r²SCAN predicts that PbLa2F2 (P-3m1) has an E_f of -2.62 eV per atom. r²SCAN predicts that La2Zr2O7 pyrochlore has an E_f of -3.80 eV per atom. In the lab, it shows a formation enthalpy of -4102 kJ/mol (powder, 298 K, high-temperature oxide melt drop solution calorimetry). r²SCAN predicts that TbNiBN (P4/nmm) has an E_f of -1.22 eV per atom. r²SCAN gives rubidium lutetium beryllium fluoride (RbLuBeF6) (P21/m) an E_f of -3.86 eV per atom.